Calculated properties

1. LiSr3TaO6 (R-3c), neutral Li-on-Ta antisite, 44-atom cell: TASK total spin moment ms of the cell 4 Bohr magnetons, max. atomic spin moment ms 0.565 Bohr magnetons
2. ZrSHBr (No. 160), 2D slab, 2-layer stack: r2SCAN+D3(BJ) (remark: doubtful) ionisation energy 7.0 eV
3. Cu6MnO8 (I4/mmm): HSE06 hybrid DFT (remark: doubtful) max. atomic spin moment ms 3.923 Bohr magnetons
4. Ti₄Nb₂CN₅ (No. 12), (100) facet, 4.5 Å thick film: HSEsol (remark: doubtful: it includes the strain energy of another functional's geometry) surface energy 3.0 J/m²
5. BaMgZnGa2 (I-4m2), (100) surface, 9.1 Å film: r2SCAN meta-GGA E_vac − EF 3.3 eV
6. Mo₂AsS₂ (No. 11), (010) facet, 4.7 Å thick film: r2SCAN+rVV10 DOS within ~0.2 eV of EF 0.494 states/eV per atom
7. Fe3Ni (P2/m): r2SCAN meta-GGA lattice constant a 2.464 Å, cell length b 4.022 Å, c 4.719 Å, angle β between the conventional lattice vectors a and c 100.2 degrees
8. Y₄Ga₃Al (No. 25), neutral yttrium-site vacancy (V_Y) (next to 2 Al and 5 Ga), relative to the pure elements, supercell of 32 atoms: HSE06 hybrid DFT (remark: doubtful: it includes the strain energy of another functional's geometry) defect formation enthalpy ΔHf 3.7 eV
9. zirconium tritelluride (No. 11), 2D slab, 2-layer stack: HSE06+D3(BJ) DOS within ~0.2 eV of EF 0.214 states/eV per atom
10. V₃Cr₄ (No. 148), tantalum dopant on a vanadium site (Ta_V), site fraction 1/12: DFT (PBEsol) substitution energy 0.5 eV
11. Mo₂Se₃Te (No. 12): OFR2 harmonic average of the effective mass of holes over crystal directions 1.338 mₑ
12. Cu2ZnI4 (I-42m): HISS calculated max. energy gap near EF 3.597 eV, calculated E_LUMO − E_HOMO 3.597 eV [measured: Cu2ZnI4 (I-42m): band gap = 3.1 eV (film, optical absorption)]
13. NiHfAs2 (P4/nmm), (100) surface, 5.7 Å film: HSE06 hybrid DFT DOS within ~0.2 eV of EF 0.360 states/eV per atom
14. NbPt6In (P4/mmm), W substituting for Nb, 1 in 4: r2SCAN meta-GGA substitution energy 2.3 eV
15. Ga₄Al₃N₅P₂ (No. 8), neutral gallium-site vacancy (V_Ga) (site 2 of 4), 28-atom simulation cell: r2SCAN meta-GGA average outward displacement of the defect's nearest neighbors 0.281 Å, maximum host-atom displacement Δr_max 0.352 Å
16. Sc₂CuAg₃Al₆ (No. 187): OFR2 (remark: doubtful: it includes the strain energy of another functional's geometry) enthalpy of mixing ΔH_mix from the P6/mmm end members ScCu₂Al₃ and ScAg₂Al₃ 9.016 meV per atom
17. YMn₂Ge₂ (No. 139), neutral germanium-site vacancy (V_Ge), relative to the pure elements, supercell of 25 atoms: optB88-vdW (remark: doubtful: it includes the strain energy of another functional's geometry) defect formation enthalpy ΔHf 3.1 eV
18. Pt₂CuAl (No. 123), silver dopant on a copper site (Ag_Cu), site fraction 1/8: HSE06 hybrid DFT DOS within ~0.4 eV of EF 0.172 states/eV per atom
19. UNi2As2 (P4/nmm), (100) surface, 8.3 Å film: MACE-MPA-0 (machine-learned potential) surface energy 0.9 J/m²
20. HfFeP (No. 62), (100) facet, 9.3 Å thick film: MS-PBEl (remark: doubtful: it includes the strain energy of another functional's geometry) surface energy 2.4 J/m²
21. IrPd₃As₈ (No. 148): MGGAC DOS within ~0.4 eV of EF 0.311 states/eV per atom
22. In2Al5AsSb6 (Imm2): HSE06 hybrid DFT lattice constant a 4.383 Å, cell length b 4.398 Å, c 43.47 Å
23. NbPd (No. 123), (101) facet, 13.8 Å thick film: PET-MAD-S 1.6 (machine-learned potential) surface energy 2.2 J/m²
24. LaBiO₂Te (No. 107), (100) facet, 4.0 Å thick film: HSE06 hybrid DFT mean nearest-neighbour distance 2.335 Å, distance between the top and bottom atomic planes of the slab 4.121 Å, minimum interatomic distance 2.102 Å